Computed values

Formula, Symmetry, System, measured, Theory, Remark, Result
BaAg₂TiS₄(010) slab, #23, film thickness 10.5 Å, -, LDA, -, conduction band minimum below the vacuum level 4.95 eV
SnGeSTe, #160, "P incorporated on the S sublattice, 25% P-doped", -, r2SCAN, doubtful, unit-cell parameter c 21.95 angstrom
wurtzite ZnO(101̄0) slab, #186, film thickness 11.4 Å, bulk ZnO (P63mc): band gap 3.35 eV (300 K), HSE06@PBE, -, calculated lowest direct band-gap energy E_dir 2.501 eV
Ti2Si3C5, R3m, "neutral C vacancy (site 4 of 5), 40-atom cell", -, PBEsol, "doubtful: the moment doesn't fit the electron count, so bands are partly filled on this k-mesh", cell spin magnetic moment 0.935 μ_B; maximum local spin moment 0.162 μ_B
BiSbTe₂Se, #160, "nanosheet, 1L", -, PBE+D3(BJ), -, average distance from each atom to its closest neighbor 2.974 angstrom; height difference Δz between the highest and lowest atoms 7.361 angstrom; lattice parameter along the a axis 4.219 angstrom
Ti₃PtSi₄, #6, -, -, LDA, -, density of states within about 0.4 eV of the Fermi energy 0.611 states/eV per atom
Zn₃SSe₂(100) slab, #36, film thickness 11.7 Å, -, HSE06@PBE, -, conduction band minimum below the vacuum level 3.40 eV
Sn₃ZnO₄, #25, "nanosheet, 2-layer", -, r2SCAN, -, effective mass of electrons 0.70 m_0
Mn₂FeGe(100) slab, #40, film thickness 4.2 Å, -, PBE, -, density of states within about 0.2 eV of the Fermi energy 1.061 states/eV per atom; spin polarisation near the Fermi level -40.03 %; maximum local spin moment 3.103 μ_B
fcc Ru, -, -, Ru (P63/mmc): volume 13.55 Å³/atom (diffraction), PBE, -, cell volume per atom 13.8 A^3/atom
GeSi₈C₃, #156, "neutral Si-site vacancy (site 6 of 8), periodic cell with 36 atoms", -, PBEsol, -, largest atomic shift in the host crystal 0.411 angstrom
Li₂PdIn(110) slab, #216, film thickness 6.7 Å, -, PBEsol, -, E_surf 0.99 J/m2